{"compound": "NiAs-type LaI", "method": "PBEsol", "bulk modulus [GPa]": 52}
{"compound": "TiCu2Pt", "space_group": "Fm-3m", "method": "PBEsol", "density [g cm⁻³]": 11.60, "nearest-neighbor distance averaged over all atoms [Å]": 2.581, "unit cell dimension a [Å]": 5.961, "average Pt-site bond length (8 nearest neighbors) [Å]": 2.581}
{"compound": "ScCaSiH", "space_group": "P-6m2", "method": "PET-MAD-S 1.6 (machine-learned potential)", "E_f [eV atom⁻¹]": -0.51}
{"compound": "CuIr", "space_group": "P-6m2", "method": "SCAN", "calculated VBM–CBM gap [eV]": 0.00}
{"compound": "W3Nb2", "space_group": "R-3m", "method": "PBEsol", "density [g cm⁻³]": 15.00, "nearest-neighbor distance averaged over all atoms [Å]": 2.743, "unit cell dimension a [Å]": 4.517, "lattice constant c [Å]": 13.86, "average Nb-site bond length (8 nearest neighbors) [Å]": 2.781}
{"compound": "ZnLiGe", "space_group": "P63mc", "measured": "ZnLiGe (P-6m2): volume = 16.49 Å³/atom (diffraction)", "method": "PBE+D3(BJ)", "mean atomic volume [A^3/atom]": 15.7}
{"compound": "zincblende ZnS", "space_group": "F-43m", "system": "+1% equibiaxial strain in (001)", "method": "MACE-MPA-0 (machine-learned potential)", "E_strain [meV atom⁻¹]": 0.948, "mean biaxial stress (tension positive) [GPa]": 0.752}
{"compound": "HfTiN", "space_group": "Pmn21", "method": "PET-OMat-S (machine-learned potential)", "E_f [eV atom⁻¹]": -1.29}
{"compound": "In2AlSc", "space_group": "P4/mmm", "method": "PBEsol", "mean atomic volume [A^3/atom]": 20.2}
{"compound": "GaInBN3", "space_group": "Imm2", "method": "PBEsol", "minimum optical phonon frequency ω_min at the Γ point (imaginary modes negative) [cm⁻¹]": 101.3}
{"compound": "B2 AlCo", "space_group": "Pm-3m", "method": "vdW-DF", "mean atomic volume [A^3/atom]": 12.1}
{"compound": "Al3PN2", "space_group": "Cmc21", "method": "PBEsol", "average bond length from P to its 4 closest atoms [Å]": 2.352}